DFT results

1. KSb (P21/c): r²SCAN lattice thermal conductivity along the a axis at 300 K from the Boltzmann transport equation with r2SCAN 0.53 W/m-K, b-axis lattice thermal conductivity at 300 K from the Boltzmann transport equation with r2SCAN 0.85 W/m-K, lattice contribution to the c-axis thermal conductivity at 300 K from Boltzmann transport theory at the r2SCAN level 0.60 W/m-K, cutoff MFP giving half of the total lattice thermal conductivity at 300 K by the BTE with the r2SCAN meta-GGA 16.5 nm, r2SCAN-BTE orientationally averaged lattice thermal conductivity at 300 K in the isotopically pure limit 0.65 W/m-K, relative weight of four-phonon processes in the scattering of heat-conducting phonons at 300 K (r2SCAN Boltzmann transport) 7.9 %
2. As1 Ga1: r²SCAN lattice thermal conductivity along the a axis at 300 K from the Boltzmann transport equation with r2SCAN 44.28 W/m-K, b-axis lattice thermal conductivity at 300 K from the Boltzmann transport equation with r2SCAN 44.28 W/m-K, lattice contribution to the c-axis thermal conductivity at 300 K from Boltzmann transport theory at the r2SCAN level 44.28 W/m-K, cutoff MFP giving half of the total lattice thermal conductivity at 300 K by the BTE with the r2SCAN meta-GGA 180.8 nm, r2SCAN-BTE orientationally averaged lattice thermal conductivity at 300 K in the isotopically pure limit 45.32 W/m-K, relative weight of four-phonon processes in the scattering of heat-conducting phonons at 300 K (r2SCAN Boltzmann transport) 10.3 %; vs experiment: thermal conductivity = 46 W/(m K) (typical value)
3. Ca1 Mg2 Sb2 (P-3m1): r²SCAN lattice thermal conductivity along the a axis at 300 K from the Boltzmann transport equation with r2SCAN 5.54 W/m-K, b-axis lattice thermal conductivity at 300 K from the Boltzmann transport equation with r2SCAN 5.54 W/m-K, lattice contribution to the c-axis thermal conductivity at 300 K from Boltzmann transport theory at the r2SCAN level 4.80 W/m-K, cutoff MFP giving half of the total lattice thermal conductivity at 300 K by the BTE with the r2SCAN meta-GGA 43.5 nm, r2SCAN-BTE orientationally averaged lattice thermal conductivity at 300 K in the isotopically pure limit 5.36 W/m-K, 4-phonon to total scattering rate ratio τ_4ph⁻¹/τ_tot⁻¹ for heat-carrying modes at 300 K (r2SCAN) 7 %; vs experiment: thermal conductivity = 4.55 W/(m K) (polycrystal, 295 K, laser flash)
4. O6 Pb1 Ti2 (C2/m): r²SCAN lattice thermal conductivity along the a axis at 300 K from the Boltzmann transport equation with r2SCAN 4.93 W/m-K, b-axis lattice thermal conductivity at 300 K from the Boltzmann transport equation with r2SCAN 7.17 W/m-K, lattice contribution to the c-axis thermal conductivity at 300 K from Boltzmann transport theory at the r2SCAN level 5.17 W/m-K, cutoff MFP giving half of the total lattice thermal conductivity at 300 K by the BTE with the r2SCAN meta-GGA 22.1 nm, r2SCAN-BTE orientationally averaged lattice thermal conductivity at 300 K in the isotopically pure limit 5.73 W/m-K, relative weight of four-phonon processes in the scattering of heat-conducting phonons at 300 K (r2SCAN Boltzmann transport) 6.0 %
5. Al4 As4 Cd1 Se1 (R3m): r²SCAN lattice thermal conductivity along the a axis at 300 K from the Boltzmann transport equation with r2SCAN 21.05 W/m-K, b-axis lattice thermal conductivity at 300 K from the Boltzmann transport equation with r2SCAN 21.05 W/m-K, lattice contribution to the c-axis thermal conductivity at 300 K from Boltzmann transport theory at the r2SCAN level 5.43 W/m-K, cutoff MFP giving half of the total lattice thermal conductivity at 300 K by the BTE with the r2SCAN meta-GGA 80.2 nm, r2SCAN-BTE orientationally averaged lattice thermal conductivity at 300 K in the isotopically pure limit 15.98 W/m-K, relative weight of four-phonon processes in the scattering of heat-conducting phonons at 300 K (r2SCAN Boltzmann transport) 16.4 %
6. Ga1 O6 Tl1 Zn3 (R3m): r²SCAN lattice thermal conductivity along the a axis at 300 K from the Boltzmann transport equation with r2SCAN 19.71 W/m-K, b-axis lattice thermal conductivity at 300 K from the Boltzmann transport equation with r2SCAN 19.71 W/m-K, lattice contribution to the c-axis thermal conductivity at 300 K from Boltzmann transport theory at the r2SCAN level 9.97 W/m-K, cutoff MFP giving half of the total lattice thermal conductivity at 300 K by the BTE with the r2SCAN meta-GGA 96.3 nm, r2SCAN-BTE orientationally averaged lattice thermal conductivity at 300 K in the isotopically pure limit 16.85 W/m-K, relative weight of four-phonon processes in the scattering of heat-conducting phonons at 300 K (r2SCAN Boltzmann transport) 8.0 %
7. Li1 S2 Sc1 (R-3m): r²SCAN lattice thermal conductivity along the a axis at 300 K from the Boltzmann transport equation with r2SCAN 6.84 W/m-K, b-axis lattice thermal conductivity at 300 K from the Boltzmann transport equation with r2SCAN 6.84 W/m-K, lattice contribution to the c-axis thermal conductivity at 300 K from Boltzmann transport theory at the r2SCAN level 2.46 W/m-K, cutoff MFP giving half of the total lattice thermal conductivity at 300 K by the BTE with the r2SCAN meta-GGA 14.3 nm, r2SCAN-BTE orientationally averaged lattice thermal conductivity at 300 K in the isotopically pure limit 5.41 W/m-K, relative weight of four-phonon processes in the scattering of heat-conducting phonons at 300 K (r2SCAN Boltzmann transport) 18.0 %
8. orthorhombic antiperovskite Ba3GeO: r²SCAN lattice thermal conductivity along the a axis at 300 K from the Boltzmann transport equation with r2SCAN 1.05 W/m-K, b-axis lattice thermal conductivity at 300 K from the Boltzmann transport equation with r2SCAN 1.11 W/m-K, lattice contribution to the c-axis thermal conductivity at 300 K from Boltzmann transport theory at the r2SCAN level 1.15 W/m-K, cutoff MFP giving half of the total lattice thermal conductivity at 300 K by the BTE with the r2SCAN meta-GGA 9.4 nm, r2SCAN-BTE orientationally averaged lattice thermal conductivity at 300 K in the isotopically pure limit 1.11 W/m-K, relative weight of four-phonon processes in the scattering of heat-conducting phonons at 300 K (r2SCAN Boltzmann transport) 10.8 %; vs experiment: thermal conductivity = 0.77 W/(m K) (polycrystal, 80.4% dense, 300 K, less the electrons' part, laser flash)
9. Cu1 Ga1 Hg2 Se4 (I-42m): r2SCAN+rVV10 (remark: without scattering by electrons) lattice thermal conductivity along the a axis at 300 K from the Boltzmann transport equation with r2SCAN 1.14 W/m-K, b-axis lattice thermal conductivity at 300 K from the Boltzmann transport equation with r2SCAN 1.14 W/m-K, lattice contribution to the c-axis thermal conductivity at 300 K from Boltzmann transport theory at the r2SCAN level 0.61 W/m-K, r2SCAN-BTE orientationally averaged lattice thermal conductivity at 300 K in the isotopically pure limit 0.97 W/m-K, maximum directional lattice thermal conductivity at 300 K from the Boltzmann transport equation with r2SCAN 1.14 W/m-K
10. Ga1 In1 Te4 Zn1 (I-4): r²SCAN lattice thermal conductivity along the a axis at 300 K from the Boltzmann transport equation with r2SCAN 4.62 W/m-K, b-axis lattice thermal conductivity at 300 K from the Boltzmann transport equation with r2SCAN 4.62 W/m-K, lattice contribution to the c-axis thermal conductivity at 300 K from Boltzmann transport theory at the r2SCAN level 3.98 W/m-K, cutoff MFP giving half of the total lattice thermal conductivity at 300 K by the BTE with the r2SCAN meta-GGA 84.2 nm, r2SCAN-BTE orientationally averaged lattice thermal conductivity at 300 K in the isotopically pure limit 4.48 W/m-K, relative weight of four-phonon processes in the scattering of heat-conducting phonons at 300 K (r2SCAN Boltzmann transport) 8.6 %
11. Ca3Al2As4 (C2/c): r²SCAN lattice thermal conductivity along the a axis at 300 K from the Boltzmann transport equation with r2SCAN 2.11 W/m-K, b-axis lattice thermal conductivity at 300 K from the Boltzmann transport equation with r2SCAN 2.31 W/m-K, lattice contribution to the c-axis thermal conductivity at 300 K from Boltzmann transport theory at the r2SCAN level 1.77 W/m-K, cutoff MFP giving half of the total lattice thermal conductivity at 300 K by the BTE with the r2SCAN meta-GGA 20.9 nm, r2SCAN-BTE orientationally averaged lattice thermal conductivity at 300 K in the isotopically pure limit 2.07 W/m-K, relative weight of four-phonon processes in the scattering of heat-conducting phonons at 300 K (r2SCAN Boltzmann transport) 19.9 %
12. Cs1 Lu1 S2 (P63/mmc): r²SCAN lattice thermal conductivity along the a axis at 300 K from the Boltzmann transport equation with r2SCAN 4.55 W/m-K, b-axis lattice thermal conductivity at 300 K from the Boltzmann transport equation with r2SCAN 4.55 W/m-K, lattice contribution to the c-axis thermal conductivity at 300 K from Boltzmann transport theory at the r2SCAN level 2.46 W/m-K, cutoff MFP giving half of the total lattice thermal conductivity at 300 K by the BTE with the r2SCAN meta-GGA 25.4 nm, r2SCAN-BTE orientationally averaged lattice thermal conductivity at 300 K in the isotopically pure limit 3.86 W/m-K, relative weight of four-phonon processes in the scattering of heat-conducting phonons at 300 K (r2SCAN Boltzmann transport) 11.3 %
13. Cd2 Ge1 P4 Si1 (I-4): r²SCAN lattice thermal conductivity along the a axis at 300 K from the Boltzmann transport equation with r2SCAN 13.29 W/m-K, b-axis lattice thermal conductivity at 300 K from the Boltzmann transport equation with r2SCAN 13.29 W/m-K, lattice contribution to the c-axis thermal conductivity at 300 K from Boltzmann transport theory at the r2SCAN level 12.39 W/m-K, cutoff MFP giving half of the total lattice thermal conductivity at 300 K by the BTE with the r2SCAN meta-GGA 494.3 nm, r2SCAN-BTE orientationally averaged lattice thermal conductivity at 300 K in the isotopically pure limit 13.30 W/m-K, relative weight of four-phonon processes in the scattering of heat-conducting phonons at 300 K (r2SCAN Boltzmann transport) 9.7 %
14. Ru2 S3 Se1 (P21): r2SCAN+rVV10 lattice thermal conductivity along the a axis at 300 K from the Boltzmann transport equation with r2SCAN 22.11 W/m-K, b-axis lattice thermal conductivity at 300 K from the Boltzmann transport equation with r2SCAN 22.89 W/m-K, lattice contribution to the c-axis thermal conductivity at 300 K from Boltzmann transport theory at the r2SCAN level 22.45 W/m-K, cutoff MFP giving half of the total lattice thermal conductivity at 300 K by the BTE with the r2SCAN meta-GGA 96.1 nm, r2SCAN-BTE orientationally averaged lattice thermal conductivity at 300 K in the isotopically pure limit 23.87 W/m-K, relative weight of four-phonon processes in the scattering of heat-conducting phonons at 300 K (r2SCAN Boltzmann transport) 1.7 %
15. Cu1 Hg2 In1 Se4 (Cm): r²SCAN (remark: without scattering by electrons) lattice thermal conductivity along the a axis at 300 K from the Boltzmann transport equation with r2SCAN 0.65 W/m-K, b-axis lattice thermal conductivity at 300 K from the Boltzmann transport equation with r2SCAN 0.81 W/m-K, lattice contribution to the c-axis thermal conductivity at 300 K from Boltzmann transport theory at the r2SCAN level 0.68 W/m-K, r2SCAN-BTE orientationally averaged lattice thermal conductivity at 300 K in the isotopically pure limit 0.71 W/m-K, maximum directional lattice thermal conductivity at 300 K from the Boltzmann transport equation with r2SCAN 0.81 W/m-K
16. O12 Ru1 Y6 (R-3): r²SCAN (remark: without scattering by electrons or spins) lattice thermal conductivity along the a axis at 300 K from the Boltzmann transport equation with r2SCAN 3.01 W/m-K, b-axis lattice thermal conductivity at 300 K from the Boltzmann transport equation with r2SCAN 3.01 W/m-K, lattice contribution to the c-axis thermal conductivity at 300 K from Boltzmann transport theory at the r2SCAN level 3.74 W/m-K, r2SCAN-BTE orientationally averaged lattice thermal conductivity at 300 K in the isotopically pure limit 3.25 W/m-K, maximum directional lattice thermal conductivity at 300 K from the Boltzmann transport equation with r2SCAN 3.74 W/m-K
17. Ca1 Ga2 S4 (Cccm): r²SCAN lattice thermal conductivity along the a axis at 300 K from the Boltzmann transport equation with r2SCAN 5.44 W/m-K, b-axis lattice thermal conductivity at 300 K from the Boltzmann transport equation with r2SCAN 1.95 W/m-K, lattice contribution to the c-axis thermal conductivity at 300 K from Boltzmann transport theory at the r2SCAN level 1.89 W/m-K, cutoff MFP giving half of the total lattice thermal conductivity at 300 K by the BTE with the r2SCAN meta-GGA 20.1 nm, r2SCAN-BTE orientationally averaged lattice thermal conductivity at 300 K in the isotopically pure limit 3.12 W/m-K, relative weight of four-phonon processes in the scattering of heat-conducting phonons at 300 K (r2SCAN Boltzmann transport) 8.2 %
18. stannite Cu2CdSiTe4: r²SCAN lattice thermal conductivity along the a axis at 300 K from the Boltzmann transport equation with r2SCAN 5.32 W/m-K, b-axis lattice thermal conductivity at 300 K from the Boltzmann transport equation with r2SCAN 5.32 W/m-K, lattice contribution to the c-axis thermal conductivity at 300 K from Boltzmann transport theory at the r2SCAN level 4.11 W/m-K, cutoff MFP giving half of the total lattice thermal conductivity at 300 K by the BTE with the r2SCAN meta-GGA 117.2 nm, r2SCAN-BTE orientationally averaged lattice thermal conductivity at 300 K in the isotopically pure limit 5.00 W/m-K, relative weight of four-phonon processes in the scattering of heat-conducting phonons at 300 K (r2SCAN Boltzmann transport) 17.0 %
19. Cd2 Cu1 In1 S4 (I-42m): r2SCAN+rVV10 lattice thermal conductivity along the a axis at 300 K from the Boltzmann transport equation with r2SCAN 7.63 W/m-K, b-axis lattice thermal conductivity at 300 K from the Boltzmann transport equation with r2SCAN 7.63 W/m-K, lattice contribution to the c-axis thermal conductivity at 300 K from Boltzmann transport theory at the r2SCAN level 7.15 W/m-K, cutoff MFP giving half of the total lattice thermal conductivity at 300 K by the BTE with the r2SCAN meta-GGA 146.1 nm, r2SCAN-BTE orientationally averaged lattice thermal conductivity at 300 K in the isotopically pure limit 7.58 W/m-K, relative weight of four-phonon processes in the scattering of heat-conducting phonons at 300 K (r2SCAN Boltzmann transport) 25.4 %
20. CuGePS (R3m): r2SCAN+rVV10 (remark: without scattering by electrons) lattice thermal conductivity along the a axis at 300 K from the Boltzmann transport equation with r2SCAN 21.34 W/m-K, b-axis lattice thermal conductivity at 300 K from the Boltzmann transport equation with r2SCAN 21.34 W/m-K, lattice contribution to the c-axis thermal conductivity at 300 K from Boltzmann transport theory at the r2SCAN level 18.54 W/m-K, r2SCAN-BTE orientationally averaged lattice thermal conductivity at 300 K in the isotopically pure limit 21.22 W/m-K, maximum directional lattice thermal conductivity at 300 K from the Boltzmann transport equation with r2SCAN 21.34 W/m-K
21. AgScSe2 (P212121): r²SCAN lattice thermal conductivity along the a axis at 300 K from the Boltzmann transport equation with r2SCAN 0.91 W/m-K, b-axis lattice thermal conductivity at 300 K from the Boltzmann transport equation with r2SCAN 0.63 W/m-K, lattice contribution to the c-axis thermal conductivity at 300 K from Boltzmann transport theory at the r2SCAN level 0.85 W/m-K, cutoff MFP giving half of the total lattice thermal conductivity at 300 K by the BTE with the r2SCAN meta-GGA 6.2 nm, r2SCAN-BTE orientationally averaged lattice thermal conductivity at 300 K in the isotopically pure limit 0.80 W/m-K, relative weight of four-phonon processes in the scattering of heat-conducting phonons at 300 K (r2SCAN Boltzmann transport) 15.8 %
22. Ag2 Cd1 S1 Si1 Te3 (Cm): r²SCAN lattice thermal conductivity along the a axis at 300 K from the Boltzmann transport equation with r2SCAN 0.79 W/m-K, b-axis lattice thermal conductivity at 300 K from the Boltzmann transport equation with r2SCAN 0.76 W/m-K, lattice contribution to the c-axis thermal conductivity at 300 K from Boltzmann transport theory at the r2SCAN level 0.76 W/m-K, cutoff MFP giving half of the total lattice thermal conductivity at 300 K by the BTE with the r2SCAN meta-GGA 43.8 nm, r2SCAN-BTE orientationally averaged lattice thermal conductivity at 300 K in the isotopically pure limit 0.75 W/m-K, relative weight of four-phonon processes in the scattering of heat-conducting phonons at 300 K (r2SCAN Boltzmann transport) 23.1 %
23. Mg4 S6 Si1 (Cc): r²SCAN lattice thermal conductivity along the a axis at 300 K from the Boltzmann transport equation with r2SCAN 1.39 W/m-K, b-axis lattice thermal conductivity at 300 K from the Boltzmann transport equation with r2SCAN 1.20 W/m-K, lattice contribution to the c-axis thermal conductivity at 300 K from Boltzmann transport theory at the r2SCAN level 1.27 W/m-K, cutoff MFP giving half of the total lattice thermal conductivity at 300 K by the BTE with the r2SCAN meta-GGA 10.0 nm, r2SCAN-BTE orientationally averaged lattice thermal conductivity at 300 K in the isotopically pure limit 1.29 W/m-K, relative weight of four-phonon processes in the scattering of heat-conducting phonons at 300 K (r2SCAN Boltzmann transport) 30.4 %
24. monoclinic ZnWO4: r²SCAN lattice thermal conductivity along the a axis at 300 K from the Boltzmann transport equation with r2SCAN 4.17 W/m-K, b-axis lattice thermal conductivity at 300 K from the Boltzmann transport equation with r2SCAN 2.57 W/m-K, lattice contribution to the c-axis thermal conductivity at 300 K from Boltzmann transport theory at the r2SCAN level 6.36 W/m-K, cutoff MFP giving half of the total lattice thermal conductivity at 300 K by the BTE with the r2SCAN meta-GGA 12.1 nm, r2SCAN-BTE orientationally averaged lattice thermal conductivity at 300 K in the isotopically pure limit 4.39 W/m-K, relative weight of four-phonon processes in the scattering of heat-conducting phonons at 300 K (r2SCAN Boltzmann transport) 8.3 %; vs experiment: thermal conductivity = 4.54 W/(m K) (along c, 300 K, steady-state longitudinal heat flow)